SiC (Imm2, orthorhombic), at 8 GPa / DFT-r2SCAN (remark: without LO-TO splitting) / maximum zone-center phonon frequency (no LO-TO splitting): 938 cm⁻¹; vs observed: SiC (3-layer polytype, F-43m) at ambient pressure: highest zone-centre phonon 795 cm⁻¹ (Raman)
Sr2PtPd (Fm-3m, cubic) / PET-OMAD-S (machine-learned potential) (remark: without LO-TO splitting) / maximum zone-center phonon frequency (no LO-TO splitting): 139 cm⁻¹
PdIr2Si2 (P-3m1) / PET-MAD-S 1.6 (machine-learned potential) (remark: without LO-TO splitting) / maximum zone-center phonon frequency (no LO-TO splitting): 335 cm⁻¹
rocksalt InTe, uniaxial strain ∥ [111]: -3%, transverse dimensions constant / DFT-r2SCAN (remark: without LO-TO splitting) / maximum zone-center phonon frequency (no LO-TO splitting): 92 cm⁻¹
NbRh2Al3 (P4/mmm, tetragonal) / PET-OMat-S (machine-learned potential) (remark: without LO-TO splitting) / maximum zone-center phonon frequency (no LO-TO splitting): 373 cm⁻¹
RbNaTl2Si2 (P4mm, tetragonal) / PET-OMat-S (machine-learned potential) (remark: without LO-TO splitting) / maximum zone-center phonon frequency (no LO-TO splitting): 197 cm⁻¹
HfTaIn4 (P4/mmm, tetragonal), (001)-plane biaxial strain: -1% / DFT-HSE06 (remark: without LO-TO splitting) / maximum zone-center phonon frequency (no LO-TO splitting): 168 cm⁻¹
Hf3TiPd2 (P4mm, tetragonal), (001)-plane biaxial strain: -2.4% / DFT-r2SCAN (remark: without LO-TO splitting) / maximum zone-center phonon frequency (no LO-TO splitting): 260 cm⁻¹
MgZr2Al (P4/mmm, tetragonal) / DFT-PBEsol (remark: without LO-TO splitting) / maximum zone-center phonon frequency (no LO-TO splitting): 299 cm⁻¹
1T-HfSe2 (P-3m1, trigonal), at 3 GPa / r²SCAN+D3(BJ) (remark: without LO-TO splitting) / maximum zone-center phonon frequency (no LO-TO splitting): 230 cm⁻¹
Nb3Mo (Fm-3m, cubic) / DFT (LDA) (remark: without LO-TO splitting) / maximum zone-center phonon frequency (no LO-TO splitting): 248 cm⁻¹
Co5Ga (Cmmm, orthorhombic) / MACE-MPA-0 (machine-learned potential) (remark: without LO-TO splitting) / maximum zone-center phonon frequency (no LO-TO splitting): 233 cm⁻¹